{"compound": "Sc2GaN3", "space_group": "P-3m1, trigonal", "system": "+1% isotropic strain within the (0001) plane", "method": "DFT (PBE)", "static dielectric constant": 56}
{"compound": "Al2SeS", "space_group": "P-6m2, hexagonal", "system": "+2.4% isotropic strain within the (0001) plane", "method": "PBE+D3(BJ)", "static dielectric constant": 8}
{"compound": "HfSnO4", "space_group": "Cmmm, orthorhombic", "system": "+3% isotropic strain within the (001) plane", "method": "DFT (LDA)", "static dielectric constant": 19}
{"compound": "YSc2InN4", "space_group": "I-4m2, tetragonal", "system": "+0.75% isotropic strain within the (001) plane", "method": "DFT (r2SCAN)", "remark": "doubtful", "static dielectric constant": 81}
{"compound": "rutile germanium(IV) oxide", "space_group": "P4_2/mnm, tetragonal", "system": "-1% isotropic strain within the (001) plane", "method": "DFT (PBE)", "remark": "doubtful", "static dielectric constant": 14, "measured": "unstrained GeO2 (P42/mnm): static permittivity 14.5 (single crystal, in the basal plane, infrared reflectance)"}
{"compound": "zinc-blende ZnSe", "space_group": "F-43m", "system": "+2% biaxial strain in the (111) plane, other dimensions held", "method": "DFT (PBE)", "remark": "doubtful", "static dielectric constant": 12, "measured": "unstrained ZnSe (zincblende, F-43m): static permittivity 9.2"}
{"compound": "Al5GaP6", "space_group": "P31m, trigonal", "method": "DFT (PBE)", "static dielectric constant": 11}
{"compound": "Mg2CdZnSe4", "space_group": "Pm, monoclinic", "method": "DFT (PBEsol)", "static dielectric constant": 9}